Simulation summary

AgCu (Pm-3m), constrained to the PdCu lattice
functional: vdW-DF-cx
remark: doubtful
average band velocity magnitude at E<sub>F</sub>: 11.34 10⁵ m/s

Mg<sub>2</sub>Cd<sub>4</sub>S<sub>3</sub>Se<sub>3</sub> (P3m1), ε<sub>biax</sub> = -1% in the (0001) plane
functional: PET-MAD-S 1.6 (machine-learned potential)
strain energy E<sub>s</sub>: 1.412 meV atom⁻¹
⟨σ<sub>∥</sub>⟩ (tension positive): -0.878 GPa

Ti<sub>2</sub>MoIr (Fm-3m)
functional: PET-OMAD-S (machine-learned potential)
G<sub>H</sub>: 83.35 GPa
VRH Young's modulus: 219.7 GPa
elastic tensor component C<sub>11</sub>: 344.7 GPa
elastic tensor component C<sub>12</sub>: 129.6 GPa
elastic tensor component C<sub>44</sub>: 70.22 GPa
ν (Hill average): 0.318

Si4C3Ge (I-42m)
functional: r²SCAN
E<sub>form</sub>: 0.07 eV per atom

Rb<sub>2</sub>NaInI<sub>4</sub> (P2/m)
functional: TPSSh
calculated bandgap: 3.47 eV

Cu<sub>2</sub>In<sub>2</sub>Sb (P-3m1)
functional: PBEsol
E<sub>form</sub>: 0.11 eV per atom

Nb3Co2Cu (P-3m1)
functional: WC
N(E) within ~0.2 eV of E<sub>F</sub>: 0.860 states/eV per atom

NaIBr<sub>6</sub> (R-3)
functional: r2SCAN-L
remark: doubtful
CBM effective mass: 3.25 m_e

Ni4SnSiO8 (F-43m)
functional: HSE06
calculated bandgap: 3.45 eV

AlVO<sub>4</sub> (Cmcm)
functional: PBEsol
G<sub>H</sub>: 70.16 GPa
VRH Young's modulus: 174.6 GPa
ν (Hill average): 0.244
longitudinal sound velocity v<sub>l</sub> (polycrystalline): 7.545 km s⁻¹
polycrystalline shear wave velocity: 4.390 km s⁻¹

Ti<sub>5</sub>ZnAl<sub>4</sub> (P4/mmm)
functional: r²SCAN
N(E) within ~0.2 eV of E<sub>F</sub>: 0.861 states/eV per atom

ZrRhBi (F-43m), constrained to the ZrRhSb lattice
functional: r²SCAN
avg. NN distance r<sub>NN</sub>: 2.727 Å
average of the 4 shortest interatomic distances from the Bi site: 2.727 Å

SbTe<sub>5</sub> (P2/m)
functional: OFR2
calculated bandgap: 0.00 eV

GaAl3N4 (R-3m), -1.5% uniaxial strain along [1-100]
functional: r2SCAN+D3(BJ)
calculated E<sub>g</sub> (direct): 4.681 eV
measured: Al0.75Ga0.25N (alloy, wurtzite, P63mc): band gap 5.25 eV (film, 300 K, deep-UV photoluminescence)

PtIr2Cu3 (P-6m2), +0.75% biaxial strain in the (0001) plane
functional: r2SCAN-L
N(E) within ~0.2 eV of E<sub>F</sub>: 1.161 states/eV per atom
strain energy E<sub>s</sub>: 1.992 meV atom⁻¹
⟨σ<sub>∥</sub>⟩ (tension positive): 3.097 GPa

MgBeZn2Te4 (P3m1)
functional: PBEsol+U
average volume per atom: 27.6 Å³ per atom